Computed values

Compound & Symmetry & Case & measured & Theory & Remark & Result \\
\hline
orthorhombic Ca$_2$PtSi$_2$ & Immm & double counting: fixed, bands: r2scan, kelvin: 600 & - & r2SCAN+DMFT at 600 K with a fixed double counting, paramagnetic & - & DMFT bandgap E$_g$ in the PM phase 0.0 eV; correlation-induced mass enhancement calculated with DMFT 1.01; DMFT Sommerfeld coefficient per mole of formula units 5.5 mJ/(mol K²); long-lived local magnetic moment (DMFT) 0.02 μ_B; instantaneous local moment (DFT+DMFT) 0.821 μ_B \\
monoclinic BaB$_2$S$_4$ & Cc & - & - & r2SCAN meta-GGA & - & mass per unit volume 3.15 g/cm3; energy above the convex hull of competing phases -36 meV atom⁻¹; cohesive energy per atom 4.90 eV/atom \\
reidite (ZrSiO$_4$) & - & - & ZrSiO4 (tetragonal, I41/amd): formation enthalpy -1990 kJ/mol, or -3.437 eV/atom & r2SCAN meta-GGA & - & ΔE$_f$ -3.35 eV/atom \\
hexagonal SrNiO$_3$ & P6$_3$/mmc & - & - & r2SCAN+U & - & net magnetization 0.00 μB per atom \\
tetragonal ZrAsS & P4/nmm & - & - & HSE06+D3 & - & HSE06 bulk modulus 137 GPa; shear modulus (HSE06) 40 GPa; HSE06 Young's modulus 110 GPa; B/G 3.40; minimum single-crystal shear modulus G$_{min}$ 6.3 GPa \\
hexagonal Zn$_2$Mn$_3$O$_8$ & P6$_3$mc & (0001)-oriented surface & - & r2SCAN+U & may be polar & γ$_{surf}$ 0.82 J/m² \\
KFeTi3O8 & Cm & - & - & r2SCAN+U & - & volume per atom 11.8 Å³ per atom \\
ZnBe2Te3 & Cc & light: lamp, lifetime: 1, gap: HSE06, bands: semilocal, shift: -0.24 & - & AMSET (on r2SCAN's bands) & with an input set by hand & electron mobility in the cell 168.0 cm² V⁻¹ s⁻¹; μ$_h$ in the photovoltaic cell 145.9 cm² V⁻¹ s⁻¹ \\
monoclinic NdVO$_3$ & P2$_1$/m & - & - & r2SCAN+U & 4f levels left out & calculated energy band gap 1.37 eV \\
hexagonal CaAuSb & P6$_3$mc & - & - & r2SCAN meta-GGA & - & bulk modulus 50 GPa \\
monoclinic Li$_2$Cu$_2$ZrSe$_4$ & C2/m & - & - & r2SCAN meta-GGA & - & mass per unit volume 5.20 g/cm3; energy above the convex hull of competing phases 23 meV atom⁻¹; cohesive energy per atom 4.03 eV/atom \\
HfSb2 & Immm & no spin & - & r2SCAN+rVV10 & - & bulk modulus 83 GPa \\
monoclinic Cu$_2$CdSiTeS$_3$ & Cm & - & - & r2SCAN meta-GGA & - & bulk modulus 71 GPa \\
wurtzite HgS & - & (11$\bar{2}$0)-oriented surface & - & r2SCAN+rVV10 & - & γ$_{surf}$ 0.28 J/m² \\
hexagonal MgHf$_2$ & P6$_3$/mmc & - & - & r2SCAN meta-GGA & - & net magnetization 0.00 μB per atom \\
K3CrO4 & Fmm2 & - & - & HSE06 hybrid DFT & - & calculated energy band gap 2.47 eV \\
tetragonal AgCd$_2$GaSe$_4$ & I$\bar{4}$2m & (102)-oriented surface & - & r2SCAN+rVV10 & - & E$_{vac}$ − E$_{VBM}$ 5.79 eV \\
tetragonal YFe$_2$Ge$_2$ & I4/mmm & (105)-oriented surface & - & r2SCAN meta-GGA & - & γ$_{surf}$ 1.44 J/m² \\
tetragonal FeGa$_3$ & P4$_2$/mnm & - & - & r2SCAN meta-GGA & - & mass per unit volume 7.08 g/cm3; energy above the convex hull of competing phases -18 meV atom⁻¹; cohesive energy per atom 3.40 eV/atom \\
tetragonal Fe$_3$Co$_4$ & I4/mmm & (105)-oriented surface & - & r2SCAN meta-GGA & - & E$_{vac}$ − E$_F$ 4.57 eV \\
orthorhombic Sr$_3$OTe$_2$ & Pnma & - & - & r2SCAN meta-GGA & - & ΔE$_f$ -2.30 eV/atom \\
kesterite Cu2ZnGeS4 & I-4 & - & - & r2SCAN+rVV10 & - & modulus of elasticity in shear 37 GPa; elastic modulus 98 GPa \\
rhombohedral Y$_3$ScO$_6$ & R$\bar{3}$ & - & - & HSE06 hybrid DFT & - & calculated energy band gap 6.22 eV \\
MgBe2Se3 & Cmc21 & - & - & r2SCAN+rVV10 & - & volume per atom 19.7 Å³ per atom \\
kagome-staircase Ni$_3$V$_2$O$_8$ & - & - & - & r2SCAN meta-GGA & - & ΔE$_f$ -1.97 eV/atom \\
cubic Fe$_7$Co & Im$\bar{3}$m & - & - & r2SCAN with spin-orbit coupling in second variation & - & r2SCAN orbital moment on the atom with the largest magnetic moment 0.041 μ_B \\
monoclinic Ba$_2$TiOF$_6$ & Cc & - & volume 15.49 Å³/atom (diffraction) & r2SCAN meta-GGA & - & volume per atom 15.4 Å³ per atom \\
tetragonal NbAs & I4$_1$md & (112)-oriented surface & - & r2SCAN meta-GGA & - & γ$_{surf}$ 1.92 J/m² \\
Rb2AsS3 & C2/m & - & - & r2SCAN meta-GGA & - & modulus of elasticity in shear 7 GPa; elastic modulus 18 GPa \\
cubic Li$_9$NS$_3$ & Pm$\bar{3}$m & - & - & r2SCAN meta-GGA & - & net magnetization 0.00 μB per atom \\
orthorhombic ZnGeN2 & Pna21 & - & volume 11.40 Å³/atom (diffraction) & AFQMC on the volume (with the RPA's size correction) & - & B$_0$ (AFQMC) 182.3 GPa; AFQMC equilibrium volume 11.46 Å³ per atom; volume correction ΔV/V from AFQMC 1.0 % \\
Nb7Ru6B8 & P6/m & - & - & r2SCAN meta-GGA & - & modulus of elasticity in shear 170 GPa; elastic modulus 426 GPa \\